Simulation summary

Task: estimate the revTPSS result for NbMnSi [P-62m].
Answer: formation energy -0.68 eV per atom

Task: estimate the r2SCAN+rVV10 result for CaO.
Answer: V/N 13.7 Å^3/atom
As measured, it has a volume of 13.95 Å³/atom (298 K, diffraction).

Task: estimate the DFT (r2SCAN) result for RuGa2 [Fddd].
Answer: density ρ 9.50 g/cm³, energy relative to competing phases -64 meV per atom and cohesive energy per atom 4.42 eV per atom

Q: What does r2SCAN+rVV10 give for In2Te2S [R3m]?
A: The formation energy is -0.49 eV per atom.

Q: What does DFT (PBEsol) give for Y3FeAl3Si2 [P-62m]?
A: The formation energy is -0.69 eV per atom.

Q: What does DFT (r2SCAN) give for Cs2Ta3Br9 [C2/m]?
A: The formation energy is -1.35 eV per atom.

Q: What does hybrid DFT (HSE06) give for Sc4SiN3 [P63/mmc]?
A: The theoretical band gap Eg is 0.00 eV.

Task: estimate the DFT (r2SCAN) result for γ-P3N5 [Imm2].
Answer: B0 146 GPa
As measured, it has a bulk modulus of 116 GPa (powder, synchrotron XRD in a diamond anvil cell to 32.6 GPa).

Q: What does HSE06+D3 give for IrSbTe [P213]?
A: The V/N is 21.1 Å^3/atom.

Q: What does DFT (r2SCAN) give for the (013) NbNiGe surface [Pnma] (spin-unpolarized)?
A: The surface energy per unit area is 2.19 J/m2.

Task: estimate the r2SCAN+DMFT at 600 K with a fixed double counting, paramagnetic result for Ta3SiC [Pnma] (double counting: fixed, bands: r2scan, kelvin: 600).
Answer: Eg (DMFT, paramagnetic) 0.0 eV, ratio of the DMFT effective mass to the band mass 1.05, γ_DMFT per f.u. 3.7 mJ/(mol K²), maximum single-axis long-lived local moment of the paramagnetic phase from DMFT 0.05 Bohr magnetons and largest instantaneous local magnetic moment along one axis from DMFT 1.66 Bohr magnetons

Task: estimate the DFT (r2SCAN) result for the (20-1) V5Te4 surface [C2/m].
Answer: surface energy per unit area 0.24 J/m2

Task: estimate the DFT (r2SCAN) result for the (111) TiCoPt surface [P4/nmm].
Answer: workfunction 4.40 eV

Q: What does DFT (r2SCAN) give for Cu3MoSe4 [P-43m]?
A: The B0 is 35 GPa.

Task: estimate the DFT (r2SCAN) result for double perovskite NaLa2TaO6.
Answer: density ρ 6.91 g/cm³, energy relative to competing phases -5 meV per atom and cohesive energy per atom 6.75 eV per atom

Task: estimate the r2SCAN+U result for Ba2La2Co4O11 [Pmmm].
Answer: net spin moment 0.00 Bohr magnetons per atom

Task: estimate the the RPA on formation and cohesion (on r2SCAN's orbitals) result for CoIn2 [Fm-3m] (remark: from fcc In).
Answer: formation energy E_f at the RPA level 0.08 eV per atom

Task: estimate the DFT (r2SCAN) result for the (100) C15 TaV2 surface.
Answer: surface energy per unit area 3.02 J/m2

Task: estimate the r2SCAN+U result for Gd2Cu(SO4)2(TeO3)2 [P-1] (remark: the magnetic order is undecided).
Answer: saturation magnetic polarisation Js 0.61 T and lowest energy among non-FM spin configurations, referenced to FM -1 meV per magnetic atom

Q: What does DFT (r2SCAN) give for Cr2Ir2C [R-3m]?
A: The formation energy is -0.08 eV per atom.

Task: estimate the hybrid DFT (HSE06) result for ScAlTe3 [Cmc21].
Answer: theoretical band gap Eg 1.37 eV

Task: estimate the r2SCAN+rVV10 result for the (11-24) CaAuSb surface [P63/mmc].
Answer: surface energy per unit area 0.77 J/m2

Q: What does r2SCAN+rVV10 give for the (100) CuSb2F12 surface [P-1]?
A: The surface energy per unit area is 0.26 J/m2.

Q: What does r2SCAN+rVV10 give for Sb3AsTe6 [P21/m]?
A: The theoretical lowest direct bandgap is 0.26 eV.